Computed values

1. BaSrMg in F-43m: rSCAN atomic volume 53.5 Å3/atom
2. Sr<sub>3</sub>Ca<sub>3</sub>CoCu<sub>2</sub>Al<sub>3</sub> in Cm, at 1 gigapascals: r²SCAN+rVV10 atomic volume 29.3 Å3/atom
3. Sr<sub>2</sub>Cr<sub>3</sub>As<sub>2</sub>O<sub>2</sub> in I-4m2: MACE-MPA-0 (machine-learned potential) atomic volume 17.5 Å3/atom
4. Mg<sub>2</sub>Hg<sub>4</sub>S<sub>3</sub>Se<sub>3</sub> in P2/m: r2SCAN atomic volume 21.7 Å3/atom
5. In3GaSbPAs2 in Cm: r²SCAN0 atomic volume 27.2 Å3/atom
6. TaNbV<sub>4</sub> in F-43m: HSE06 atomic volume 14.8 Å3/atom
7. SrNiCl<sub>6</sub> in R-3m: r²SCANh atomic volume 24.6 Å3/atom
8. CsK<sub>2</sub>ScP<sub>2</sub>O<sub>8</sub> in P-3m1, uniaxial strain ∥ [11-20]: +1.2%: PBEsol atomic volume 14.7 Å3/atom [experiment: unstrained CsK2ScP2O8 (P-3m1): volume 14.72 Å³/atom (293 K, diffraction)]
9. Cs<sub>2</sub>NaLiZn<sub>2</sub>Se<sub>4</sub> in C222: WC atomic volume 26.2 Å3/atom
10. La<sub>2</sub>ZnAl<sub>3</sub> in R-3m: PET-MAD-S 1.6 (machine-learned potential) atomic volume 22.0 Å3/atom
11. B<sub>4</sub>NP<sub>2</sub>As in Pm: r2SCAN atomic volume 10.6 Å3/atom
12. MoPt2-type VNi<sub>2</sub>, (001) biaxial strain, ε = -1.6%: PET-OMAD-S (machine-learned potential) atomic volume 10.8 Å3/atom [experiment: unstrained VNi2 (Immm): volume 11.57 Å³/atom (diffraction)]
13. LiZrPdIn in F-43m: SevenNet-l3i5 (machine-learned potential) atomic volume 17.6 Å3/atom
14. ZnGeN<sub>2</sub> in R3m: r²SCAN+D3(BJ) atomic volume 11.5 Å3/atom [experiment: ZnGeN2 (Pna21): volume 11.40 Å³/atom (diffraction)]
15. Pd6Te3Se in R3: rev-vdW-DF2 atomic volume 20.8 Å3/atom
16. MgCdSn<sub>2</sub>P<sub>2</sub>As<sub>2</sub> in P1, uniaxial strain ∥ [100]: -1.5%: r2SCAN atomic volume 26.5 Å3/atom
17. ScGa<sub>2</sub>Al<sub>2</sub>N<sub>5</sub> in R3m, (0001) biaxial strain, ε = +0.5%: PET-OMat-S (machine-learned potential) atomic volume 12.0 Å3/atom
18. Mg5CdS2Se2Te2 in P1: HSE06 atomic volume 27.6 Å3/atom
19. LiFeO6Cl in P312: PBEsol atomic volume 9.6 Å3/atom
20. YSbO<sub>2</sub>S in P3m1: LDA atomic volume 15.9 Å3/atom
21. Zn3Ga in P-1: PBEsol atomic volume 15.1 Å3/atom
22. NbRu<sub>2</sub>RhAl<sub>2</sub> in P4mm: PBEsol atomic volume 14.0 Å3/atom
23. MgZrN<sub>2</sub> in I4<sub>1</sub>/amd: MS-PBEl atomic volume 11.5 Å3/atom
24. Ba<sub>2</sub>AuAs in Fm-3m: r2SCAN atomic volume 31.7 Å3/atom
25. Ni<sub>5</sub>AuPd<sub>2</sub> in Cmmm: EAM (force field) atomic volume 12.8 Å3/atom
26. Hf<sub>2</sub>Co in P-3m1: optB88-vdW atomic volume 17.7 Å3/atom
27. Zn<sub>7</sub>S<sub>2</sub>Se<sub>2</sub>Te<sub>3</sub> in R3m: PET-OMat-S (machine-learned potential) atomic volume 25.1 Å3/atom
28. Nb<sub>5</sub>In in P4/mmm, (001) biaxial strain, ε = +3.6%: HSE06 atomic volume 19.2 Å3/atom
29. CaInAlF<sub>6</sub> in P312: optPBE-vdW atomic volume 17.4 Å3/atom
30. Sc3GaO in Pm-3m: AM05 atomic volume 16.0 Å3/atom
31. AlNbO<sub>4</sub> in P2<sub>1</sub>2<sub>1</sub>2: MS1 atomic volume 10.2 Å3/atom
32. K<sub>2</sub>Li<sub>2</sub>SrP<sub>2</sub> in R-3m: MACE-MPA-0 (machine-learned potential) atomic volume 30.6 Å3/atom